The (001) surface of NbAu2 (Cmcm) (7.2 Å film) was studied in r²SCAN, where its density of states within about 0.2 eV of the Fermi energy equals 0.655 states/eV per atom.

Within GGA-PBEsol, a Si_P center (site 2 of 2) in Cu3P2O8 (R3) (on 1 of 4 sublattice sites) (remark: not the ground state) is found to have a substitution energy E_sub of 0.65 eV.

Within r²SCAN, a neutral V_Ga center (site 2 of 3) in AlGa5P2Sb4 (P1) (24 atoms/cell) is found to have an average outward relaxation of the first-neighbor shell around the defect of -0.153 Å and a largest host-atom relaxation distance of 0.447 Å.

Within r²SCAN, the (100) surface of AgAlO2 (Pna21) (5.3 Å film) is found to have a calculated electronic band gap of 1.95 eV. In the lab, bulk AgAlO2 (orthorhombic β, Pna21) shows a band gap of 2.95 eV.

A Zr_Hf center (3-fold site) in Co2Hf5Sb (Fmmm) (on 1 of 20 sublattice sites) was studied in r²SCAN, where its substitution energy E_sub equals -0.09 eV.

A neutral V_Mn center in MnKCl3 (I4/mcm) (30 atoms/cell) was studied in GGA-PBEsol, where its calculated largest energy gap near the Fermi level equals 0.512 eV and its calculated E_gap (HOMO-LUMO) equals 0.000 eV.

Within BLYP, Al6InP4As3 (R3m) is found to have a calculated largest energy gap near the Fermi level of 1.429 eV and a calculated E_gap (HOMO-LUMO) of 1.429 eV.

tetragonal SrCsCl3 was studied in r²SCAN, where its formation energy equals -2.64 eV/atom.

Within r²SCAN, ordered ScSe0.25S0.75 (Pm-3m) is found to have a density of states within about 0.4 eV of the Fermi energy of 0.569 states/eV per atom.

Within rVV10, Ga substituting for Cu in Au3Cu (Pm-3m) (25% Ga) is found to have a density of states within about 0.4 eV of the Fermi energy of 0.321 states/eV per atom.

ZnBeCu4Ge2Se6Te2 (Pm) was studied in PET-MAD-S 1.6 (machine-learned potential), where its transverse sound velocity vt of the polycrystalline aggregate equals 2.226 km s⁻¹ and its Debye temperature from elastic constants equals 262.8 K.

Within WC, a Hg_Ga center in TlSe-type In0.5Ga0.5Se (on 1 of 8 sublattice sites) is found to have a density of states within about 0.4 eV of the Fermi energy of 0.228 states/eV per atom.

HfGeN2O (010) (Cc) (9.3 Å thick film) was studied in GGA-PBEsol (remark: doubtful: the cells may differ in a second way, such as a distortion that only some of them made, so their differences needn't come from the stated change), where its ionization potential (IP) equals 4.59 eV.

A Pd_Al center (site 2 of 2) in D022 Al3Ta (on 1 of 27 sublattice sites) was studied in r²SCAN, where its length of lattice vector a equals 3.822 Å, its unit-cell parameter c equals 8.587 Å, its average distance from the impurity site to the 12 nearest atoms equals 2.781 Å and its per-atom volume change ΔV/V0 equals 0.239 %.

Within GGA-PBEsol, a neutral Si_i center in ordered Ge0.6Si0.4 (Imm2) (30-atom simulation cell, Ge-rich chemical potentials) (remark: doubtful) is found to have a defect formation enthalpy ΔHf of 3.32 eV.

2H-Si was studied in HSE, where its calculated largest energy gap near the Fermi level equals 0.957 eV and its calculated E_gap (HOMO-LUMO) equals 0.957 eV. As measured, it has a band gap of 1.2 eV (4-layer polytype, optical transmission).

Within r²SCAN, the (100) surface of Nb2Pd (I4/mcm) (6.3 Å film) is found to have a workfunction of 3.99 eV.

Ga2Se2Te (I41md) was studied in r²SCAN, where its calculated largest energy gap near the Fermi level equals 2.117 eV and its calculated E_gap (HOMO-LUMO) equals 2.117 eV.

Li3BrI2 (Imm2) was studied in HSE, where its length of lattice vector a equals 4.406 Å, its b-axis lattice constant equals 13.23 Å, its unit-cell parameter c equals 6.195 Å, its theoretical density equals 3.260 g/cm^3, its mean distance to the closest neighbouring atom equals 2.618 Å and its shortest interatomic contact equals 2.538 Å.

A neutral V_Ru center (6-fold site) in Ru7Hf4Si6 (Im-3m) (34 atoms/cell) was studied in r²SCAN, where its density of states within about 0.4 eV of the Fermi energy equals 0.644 states/eV per atom.

Within PBEsol+DMFT, a neutral N_i center in VNb2Ta2N5 (P-6m2) (40 atoms/cell) is found to have a highest long-lived on-site d-electron moment in the paramagnetic (PM) phase of 0.179 μB and a largest instantaneous d-shell magnetic moment of 1.724 μB.

Within HSE, Cs2PdTe2 (Immm) (remark: doubtful: it includes the strain energy of another functional's geometry) is found to have a formation energy of -0.99 eV/atom.

Within r²SCAN, RuCrTa6 (100) (I4/mmm) (6.7 Å thick film) is found to have a γ_surf of 2.94 J/m^2.

Ba2Se3 (P-1) was studied in HSE, where its calculated smallest direct gap equals 2.215 eV.